First-principles data

formula; symmetry; case; method; remark; result; experiment
Al7P4Sb3; R3; -; revTPSS; -; cell volume per atom 23.9 Å3/atom; -
rhombohedral CdHg3ZnTe5; No. 160; selenium incorporated on the tellurium sublattice (Se_Te) (site 4 of 5), 1 in 20; DFT-HSE06; -; substitutional energy -0.06 eV; -
BaIrGeO6; P312; (11-20) surface, 5.1 Å film; DFT-r2SCAN; "not the ground state; doubtful"; magnetic moment 0.11 μB per atom; -
A15 Nb3Ge; -; magnesium incorporated on the niobium sublattice (Mg_Nb), 8.33% Mg; DFT-r2SCAN; -; "lattice parameter along the a axis 5.156 Å; mean dopant-site bond length (CN = 14) 3.030 Å; per-atom volume change ΔV/V0 0.531 %"; -
Pt2SSe3; -; sheet; DFT-HSE06; -; EA 4.21 eV; -
tetragonal NiBi4; No. 125; -; DFT (LDA); -; density of states N(E) averaged over approximately EF ± 0.2 eV 0.492 states/eV per atom; -
tetragonal Zr8In4AlGa3; No. 139; -; PET-MAD-S 1.6 (machine-learned potential); -; ΔEf -0.50 eV per atom; -
monoclinic Ba2Cu2O3; No. 12; (100)-oriented surface, 6.5 Å film; r2SCAN+D4; -; EA 1.40 eV; -
monoclinic Pb2SSe; No. 6; -; optB88-vdW; -; "computed widest band gap in the vicinity of the Fermi level 0.309 eV; computed energy gap between occupied and unoccupied states 0.309 eV"; PbS0.5Se0.5 (alloy, Fm-3m): band gap = 0.33 eV (300 K)
orthorhombic Ca2Ga2O5; No. 46; cadmium incorporated on the gallium sublattice (Cd_Ga) (4-fold site), 25% Cd; TASK; -; largest local spin magnetic moment μ_spin 0.122 μ_B; -
trigonal Zr10Ga6N; No. 162; (10-11)-oriented surface, 8.7 Å film; BEEF-vdW; -; density of states N(E) averaged over approximately EF ± 0.2 eV 0.990 states/eV per atom; -
rhombohedral Pt3In4; No. 166; neutral indium-on-platinum antisite (In_Pt) (next to 6 In and 2 Pt), 28-atom cell, In-rich; rVV10; doubtful: it includes the strain energy of another functional's geometry; E_form 0.40 eV; -
hexagonal PbS; No. 194; -; DFT-PBEsol; -; "isotropic shear modulus μ (Hill approximation) 26.43 GPa; modulus of elasticity (Hill average) 68.83 GPa; C11 75.46 GPa; C12 40.62 GPa; C13 47.08 GPa; C33 114.2 GPa"; "PbS (Fm-3m): shear modulus = 34.3 GPa (isotropic-solid value); PbS (galena, Fm-3m): Young's modulus = 83.3 GPa (isotropic mean value for mineral)"
tetragonal BaSrCa2Sb2O; No. 107; (100)-oriented surface, 12.0 Å film; DFT-PBEsol; -; surface formation energy 0.93 J m-2; -
trigonal RbFeS2O8; No. 147; neutral iron-on-sulfur antisite (Fe_S), 36-atom cell; EV93; "not the ground state; doubtful: the moment doesn't fit the electron count, so bands are partly filled on this k-mesh"; "computed widest band gap in the vicinity of the Fermi level 0.681 eV; computed energy gap between occupied and unoccupied states 0.000 eV"; -
monoclinic Sr2Ir2Si; No. 15; (100)-oriented surface, 9.6 Å film; DFT-PBEsol; -; computed band gap Eg 0.00 eV; -
pyrite PdN2; Pa-3; (001) surface, 12.1 Å film; vdW-DF-C09; -; E_vac − EF 4.38 eV; -
Mo3Al2C; P4132; -; SCAN; doubtful: it includes the strain energy of another functional's geometry; ΔEf -0.20 eV per atom; -
Nb8Au; I4/mmm; (110) surface, 6.8 Å film; DFT-r2SCAN; -; E_vac − EF 4.52 eV; -
monoclinic Rb3VCO8; No. 8; neutral oxygen vacancy (Vac_O) (site 5 of 6), 26-atom cell, from the pure elements; DFT-r2SCAN; -; E_form 0.06 eV; -
Sr2MgBi2; Cmc21; -; DFT (LDA); -; electron band mass 0.04 m0; -
triclinic ZnGa2S2Se2; No. 1; -; DD-RSH-CAM; -; computed band gap Eg 3.15 eV; -
tetragonal MgRhZn; No. 139; (001)-oriented surface, 6.8 Å film; DFT-r2SCAN; doubtful; density of states N(E) averaged over approximately EF ± 0.2 eV 0.305 states/eV per atom; -
CoAsP; P21/c; -; WC; -; computed band gap Eg 0.40 eV; -